First-principles data

According to GGA-PBEsol, pyrochlore yttrium hafnate in Fd-3m has a low-frequency dielectric constant of 39.
At the Tersoff (force field) level, Ge5Si in P3m1 (-0.8% uniaxial deformation along [0001]) shows an E(ε) − E(0) of 0.708 meV/atom and a tension-positive uniaxial stress of -1.279 GPa.
At the r²SCAN level, FrLi3S2 in P-3m1 (+2% biaxial strain in the (10-10) plane, other dimensions held) shows a calculated band gap of 2.9 eV.
At the r²SCAN level, CsCl-type MnNi shows an average volume per atom of 12 Å^3/atom. In experiments on it, the volume is 13.23 Å³/atom (diffraction).
According to r²SCAN, CsHgNaSe2 in I-4m2 has a calculated band gap of 1.0 eV.
At the PET-MAD-S 1.6 (machine-learned potential) level, AgHf2Mo in P4/mmm shows a ΔE_f of -0.1 eV atom⁻¹.
At the vdW-DF3-opt2 level, AuCl6Zr in P-1 (-1% (010) biaxial strain) shows an average volume per atom of 25 Å^3/atom.
According to MACE-MPA-0 (machine-learned potential), Au5Cr2Ir in I4/mmm has an average volume per atom of 17 Å^3/atom.